LaIrGe (I41md) / PET-OMat-S (machine-learned potential) / volume: 23.1 Å³ per atom
ordered HfRuAs0.5P0.5 (P-6) / MACE-MPA-0 (machine-learned potential) / volume: 15.7 Å³ per atom
CeCu2SiGe (I4mm) / PET-OMat-S (machine-learned potential) / volume: 17.0 Å³ per atom
SnGe2S2O4 (P1) / r²SCAN / volume: 17.9 Å³ per atom
SnHfO4 (Cmmm) / WC / volume: 12.5 Å³ per atom
tetrataenite (NiFe), -1.5% biaxial strain in the (001) plane / GGA-PBEsol / volume: 10.6 Å³ per atom [measured: unstrained NiFe (P4/mmm): volume = 11.49 Å³/atom (diffraction)]
In4AsSb3 (P-4m2), at 2 GPa / GGA-PBE / volume: 33.2 Å³ per atom
WGeO4 (Pnna), -0.5% biaxial strain in the (010) plane / PET-OMAD-S (machine-learned potential) / volume: 12.9 Å³ per atom
ordered Si0.5Sn0.5 (I-4m2) / MACE-MPA-0 (machine-learned potential) / volume: 21.7 Å³ per atom
In2AlGaSSe3 (P3m1), +0.8% uniaxial strain along [1-100] / PET-MAD-S 1.6+D3(BJ) (machine-learned potential) / volume: 26.2 Å³ per atom
rutile SnO2 (P42/mnm) / GGA-PBE / volume: 12.9 Å³ per atom [measured: volume = 11.92 Å³/atom (diffraction)]
hcp Ru (P63/mmc), +3% biaxial strain in the (10-10) plane / EAM (force field) / volume: 14.4 Å³ per atom [measured: unstrained Ru (P63/mmc): volume = 13.57 Å³/atom (diffraction)]
scandium aluminum oxide ScAlO3 (R3c), -0.8% biaxial strain in the (0001) plane / rigid-ion Morse (force field) / volume: 9.9 Å³ per atom [measured: unstrained ScAlO3 (Pnma): volume = 9.30 Å³/atom (293 K, diffraction)]
CaTiO3 (P4mm) / MACE-MPA-0 (machine-learned potential) / volume: 13.1 Å³ per atom [measured: CaTiO3 (Pnma): volume = 11.18 Å³/atom (diffraction)]
SnSi7C8 (Cm), at 3 GPa / GFN1-xTB (tight binding) / volume: 11.3 Å³ per atom
Hg2SSe (P-4m2) / Stillinger-Weber (force field) / volume: 26.6 Å³ per atom
B1 ZnO / PBEsol+D3(BJ) / volume: 9.5 Å³ per atom [measured: ZnO (P63mc): volume = 11.90 Å³/atom (293 K, diffraction)]
cesium platinum carbide Cs2PtC2 (P-3m1) / r²SCAN+rVV10 / volume: 28.6 Å³ per atom [measured: volume = 28.71 Å³/atom (diffraction)]
Mn-Co-Pt compound MnCo6Pt (P4/mmm), -0.75% biaxial strain in the (100) plane / MACE-MPA-0 (machine-learned potential) / volume: 11.7 Å³ per atom
hafnium tin platinum selenide Hf2Sn2PtSe10 (P3m1) / rev-vdW-DF2 / volume: 24.8 Å³ per atom
barium aluminum tantalum oxide Ba2AlTaO6 (P4/mmm) / r²SCAN / volume: 12.9 Å³ per atom
AgAuO (Cmme) / PBE+D4 / volume: 17.5 Å³ per atom
barium zirconium tin oxide Ba2ZrSnO6 (P4/mmm) / GGA-PBE / volume: 14.9 Å³ per atom
InGa2Sb2As (P3m1) / GGA-PBEsol / volume: 28.6 Å³ per atom
Co3S4 (Fd-3m) / GGA-PBE / volume: 14.3 Å³ per atom [measured: volume = 14.84 Å³/atom (diffraction)]
WMo (Cmme), +2% biaxial strain in the (010) plane / GGA-PBEsol / volume: 15.9 Å³ per atom
HCl (I4mm), at 4 GPa / rev-vdW-DF2 / volume: 14.7 Å³ per atom [measured: HCl (Cmc21) at ambient pressure: volume = 19.77 Å³/atom (diffraction)]
h-BN (P63/mmc), +3% uniaxial strain along [1-100] / LDA / volume: 9.0 Å³ per atom [measured: unstrained BN (P63/mmc): volume = 9.04 Å³/atom (diffraction)]
RbAlO2 (Fd-3m) / PET-OMAD-S (machine-learned potential) / volume: 16.3 Å³ per atom [measured: volume = 15.47 Å³/atom (diffraction)]
PbCdSn2S4 (C2/m), -1.5% biaxial strain in the (100) plane / MACE-MPA-0 (machine-learned potential) / volume: 25.0 Å³ per atom
Ni-Al compound NiAl2 (P-3m1) / PET-MAD-S 1.6 (machine-learned potential) / volume: 13.5 Å³ per atom
ordered Sn0.5Ge0.5O2 (Pmn21), +1% biaxial strain in the (010) plane / vdW-DF-cx / volume: 11.3 Å³ per atom